formula; space group; case; measured; theory; remark; volume [Å³ per atom]
cubic PTO; No. 221; -; PbTiO3 (P4mm): volume = 12.63 Å³/atom (diffraction); DFT-r2SCAN; -; 12.1
cubic Mg₂AuAg; No. 225; (111)-plane biaxial strain: +1.5%; -; PET-OMAD-S (machine-learned potential); -; 17.8
monoclinic MgH₂TeO₅; No. 15; -; -; DFT-r2SCAN; -; 11.9
wurtzite Si₀.₅Ge₀.₅; -; (0001)-plane biaxial strain: +1.5%; -; PET-OMAD-S (machine-learned potential); -; 21.7
zinc-blende ZnO; -; -; ZnO (P63mc): volume = 11.90 Å³/atom (293 K, diffraction); PW91; -; 12.2
WMo4S10; Cm; +2% biaxial strain in the (100) plane; -; PBE+D3(BJ); -; 17.7
cubic BiSe (bismuth monoselenide); No. 225; at 2 GPa; BiSe (Fm-3m) at ambient pressure: volume = 26.87 Å³/atom (diffraction); PBE+D4; -; 27.2
TaNbCN; P4/mmm; -; -; DFT-r2SCAN; -; 10.9
tetragonal Fe₃IrPtNi; No. 99; -; -; DFT-PBEsol; not the ground state; 12.6
TbSm2FeSi2; Pnma; -; -; DFT-PBE; -; 22.7
orthorhombic Ge₂Si; No. 44; -; -; DFT-PBEsol; -; 21.9
orthorhombic Nb₂VN₃; No. 71; -; -; DFT-PBEsol; -; 9.9
orthorhombic ordered Ta₀.₂₅Nb₀.₇₅O₂; No. 65; -; -; DFT-r2SCAN; -; 11.8
tetragonal MgCr₂O₄ (magnesium chromite); No. 141; -; volume = 10.31 Å³/atom (diffraction); PET-OMat-S (machine-learned potential); doubtful; 10.9
CeYCo6B4; P6/mmm; -3% biaxial strain in the (0001) plane; -; DFT-r2SCAN; -; 10.4
pyrophanite (manganese titanate); No. 148; -; volume = 10.89 Å³/atom (diffraction); PET-OMat-S (machine-learned potential); -; 11.3